Calculations on kyawthuite (bismuth antimonate) with DFT-r2SCAN yield a shear modulus of 64 GPa and a modulus of elasticity of 159 GPa.
Calculations on Nd3TaO7 (space group C2221) with DFT-r2SCAN yield a shear modulus of 77 GPa and a modulus of elasticity of 195 GPa.
With DFT-r2SCAN, we obtain for RbNaSiO3 (space group Cc) a shear modulus of 19.6 GPa and a modulus of elasticity of 52.7 GPa.
Calculations on KLa5Ti5O18 (space group R3) with DFT-r2SCAN yield a shear modulus of 83 GPa and a modulus of elasticity of 214 GPa.
With DFT-r2SCAN, we obtain for CeOs4P12 (space group Im-3) a shear modulus of 131 GPa and a modulus of elasticity of 320 GPa.
Calculations on samarium niobate (SmNbO4) (space group P21/c) with DFT-r2SCAN yield a shear modulus of 60 GPa and a modulus of elasticity of 159 GPa.
With r2SCAN+rVV10, we obtain for barium hydroxychloride (Ba(OH)Cl) (space group P63mc) a shear modulus of 11.9 GPa and a modulus of elasticity of 32 GPa.
Calculations on Co2Ni3B4 (space group Immm) with DFT-r2SCAN yield a shear modulus of 117.3 GPa and a modulus of elasticity of 303 GPa.
Calculations on AgMgAuO4 (space group Imma) with DFT-r2SCAN yield a shear modulus of 26.3 GPa and a modulus of elasticity of 70.8 GPa.
With DFT-r2SCAN, we obtain for ThCoIn5 (space group P4/mmm) a shear modulus of 40 GPa and a modulus of elasticity of 102 GPa.
Calculations on NaAlTe2 (space group Pna21) with r2SCAN+rVV10 yield a shear modulus of 10.9 GPa and a modulus of elasticity of 27.4 GPa.
As measured, MnTe (F-43m) has a Young's modulus of 34 GPa (film, nanoindentation on the). Calculations on NaCl-type manganese telluride with r2SCAN+rVV10 yield a shear modulus of 35 GPa and a modulus of elasticity of 88 GPa.
Calculations on Yb2OF2 (space group P-3m1) with DFT-r2SCAN yield a shear modulus of 42.3 GPa and a modulus of elasticity of 111 GPa.
With DFT-r2SCAN, we obtain for Na3AgHf2O6 (space group C2/m) a shear modulus of 47 GPa and a modulus of elasticity of 122 GPa.
Calculations on HoCuAl2 (space group Cmcm) with DFT-PBEsol yield a shear modulus of 59 GPa and a modulus of elasticity of 146 GPa.
Calculations on CaGa2N2 (space group P63/mmc) with DFT-r2SCAN yield a shear modulus of 103 GPa and a modulus of elasticity of 246 GPa.
With DFT-r2SCAN, we obtain for fergusonite neodymium niobate a shear modulus of 49 GPa and a modulus of elasticity of 130 GPa.
With DFT-PBEsol, we obtain for Pr3Ga5O12 (space group Ia-3d) a shear modulus of 77 GPa and a modulus of elasticity of 199 GPa.
With r2SCAN+rVV10, we obtain for CaHgOCl2 (space group C2/m) a shear modulus of 12.9 GPa and a modulus of elasticity of 34.2 GPa.
With DFT-r2SCAN, we obtain for Sc2Zr12Ni10Cu41 (space group P-6) a shear modulus of 53 GPa and a modulus of elasticity of 142 GPa.
Calculations on Th2CO2 (space group P-3m1) with DFT-r2SCAN yield a shear modulus of 84 GPa and a modulus of elasticity of 216 GPa.
Calculations on PbHfO4 (space group Pca21) with DFT-r2SCAN yield a shear modulus of 66 GPa and a modulus of elasticity of 173 GPa.
With DFT-r2SCAN, we obtain for Zn3S4 (space group C2/c) a shear modulus of 22.6 GPa and a modulus of elasticity of 61 GPa.
With r2SCAN+rVV10, we obtain for RbInSiS4 (space group I222) a shear modulus of 11.6 GPa and a modulus of elasticity of 28.9 GPa.
Experiment gives Cu (Fm-3m) a shear modulus of 44 GPa (approximate) and a Young's modulus of 117 GPa (fcc). With DFT-r2SCAN, we obtain for Cu (space group Fm-3m) a shear modulus of 58 GPa and a modulus of elasticity of 155 GPa.
With DFT-r2SCAN, we obtain for MgHfN2 (space group I41/amd) a shear modulus of 158 GPa and a modulus of elasticity of 377 GPa.
Calculations on Co4BeGaSi2 (space group P4/mmm) with DFT-r2SCAN yield a shear modulus of 120.5 GPa.
Calculations on LiScHf2N4 (space group I-4m2) with DFT-r2SCAN yield a shear modulus of 159.7 GPa and a modulus of elasticity of 384 GPa.
Calculations on Zn2(NH2)F3 (space group C2) with r2SCAN+rVV10 yield a shear modulus of 24.2 GPa and a modulus of elasticity of 63.1 GPa.
With DFT-r2SCAN, we obtain for lithium hexafluoroplatinate(IV) (Li2PtF6) (space group P-31m) a shear modulus of 37.4 GPa and a modulus of elasticity of 94.4 GPa.
Calculations on MgRh3SiB (space group P-62m) with DFT-r2SCAN yield a shear modulus of 87.8 GPa and a modulus of elasticity of 231 GPa.
In the lab, ZrO2 (P21/c) shows a shear modulus of 97 GPa (monoclinic, polycrystal, extrapolated to zero porosity) and a Young's modulus of 244 GPa (monoclinic, polycrystal, 298 K). Calculations on monoclinic ZrO2 (space group P21/c) with DFT-r2SCAN yield a shear modulus of 92 GPa and a modulus of elasticity of 237 GPa.